Computed values

Q: What does r2SCAN+rVV10 give for V2MoO8 (No. 35)?
A: The atomic volume is 12.9 A^3/atom.
As measured, it has a volume of 13.18 Å³/atom (diffraction).

Task: estimate the r²SCAN result for NaBiO2 (No. 14).
Answer: atomic volume 19.4 A^3/atom
In the lab, NaBiO2 (C2/c) shows a volume of 15.60 Å³/atom (diffraction).

Task: estimate the r²SCAN result for ramsdellite manganese(IV) oxide.
Answer: atomic volume 9.9 A^3/atom
As measured, it has a volume of 9.87 Å³/atom (diffraction).

Task: estimate the r²SCAN result for Ca3Ru6Ga2Ge4 (No. 139).
Answer: atomic volume 18.1 A^3/atom

Task: estimate the r2SCAN+rVV10 result for Ca3Gd2Pb3 (No. 193).
Answer: atomic volume 31.8 A^3/atom

Task: estimate the r2SCAN+rVV10 result for Bi2MgSe4 (No. 166).
Answer: atomic volume 26.7 A^3/atom

Q: What does r²SCAN give for CuB3As2S2 (No. 31)?
A: The atomic volume is 14.0 A^3/atom.

Task: estimate the r²SCAN result for K2C2O5 (dipotassium dicarbonate) (No. 26).
Answer: atomic volume 14.1 A^3/atom

Task: estimate the r2SCAN+U result for SrCoSi2O6 (No. 15).
Answer: atomic volume 11.7 A^3/atom

Task: estimate the r²SCAN result for Hf4RuPt6Ga6 (No. 229).
Answer: atomic volume 16.2 A^3/atom

Task: estimate the r²SCAN result for TlMnF4 (No. 15).
Answer: atomic volume 15.2 A^3/atom

Task: estimate the r²SCAN result for LaPdSb2 (No. 129).
Answer: atomic volume 26.0 A^3/atom

Q: What does r2SCAN+rVV10 give for GaAlF4 (No. 127)?
A: The atomic volume is 12.7 A^3/atom.

Q: What does r2SCAN+rVV10 give for ZnGe5As2 (No. 122) (nonmagnetic calculation)?
A: The atomic volume is 22.5 A^3/atom.

Task: estimate the GGA-PBE result for BaNiSn3 (No. 107).
Answer: atomic volume 26.2 A^3/atom

Q: What does r2SCAN+rVV10 give for NiPdTe (No. 129)?
A: The atomic volume is 16.6 A^3/atom.

Task: estimate the HSEsol result for RbAuS (Cmcm).
Answer: atomic volume 29.5 A^3/atom
Experimentally, RbAuS (Cmcm) has a volume of 29.63 Å³/atom (diffraction).

Q: What does r2SCAN+U give for α-FeB2O4?
A: The atomic volume is 8.1 A^3/atom.

Task: estimate the r²SCAN result for NaCdSb (No. 129).
Answer: atomic volume 27.6 A^3/atom

Task: estimate the GGA-PBE result for Li11Si2B3 (No. 65).
Answer: atomic volume 14.6 A^3/atom

Task: estimate the r²SCAN result for MgTaO3F (Amm2).
Answer: atomic volume 11.4 A^3/atom

Q: What does r2SCAN+U give for SrGd2Fe2O7 (P42/mnm)?
A: The atomic volume is 12.5 A^3/atom.

Q: What does r²SCAN give for CaLu4Au5 (No. 63)?
A: The atomic volume is 22.8 A^3/atom.

Task: estimate the r²SCAN result for IrSbI (No. 14).
Answer: atomic volume 23.5 A^3/atom

Q: What does r²SCAN give for Rh2S3 (rhodium sesquisulfide) (No. 167)?
A: The atomic volume is 16.3 A^3/atom.
Measurements on Rh2S3 (Pbcn) find a volume of 15.54 Å³/atom (diffraction).

Q: What does r²SCAN give for L12 Pd3Sn?
A: The atomic volume is 16.0 A^3/atom.
As measured, Pd3Sn (Pm-3m) has a volume of 15.71 Å³/atom (diffraction).

Q: What does r²SCAN give for Na4CrSeCl3 (No. 129)?
A: The atomic volume is 21.8 A^3/atom.

Task: estimate the vdW-DF3-opt2 result for As2Se2S (No. 8).
Answer: atomic volume 24.2 A^3/atom

Task: estimate the r2SCAN+D4 result for Hg4O2BrF (C2).
Answer: atomic volume 20.1 A^3/atom

Q: What does HSE give for NaMgP (No. 129)?
A: The atomic volume is 21.3 A^3/atom.

Task: estimate the r2SCAN+U result for LiCo3O5 (No. 63).
Answer: atomic volume 9.5 A^3/atom

Q: What does r²SCAN give for Pd5PtBi4 (No. 25) (nonmagnetic calculation)?
A: The atomic volume is 20.4 A^3/atom.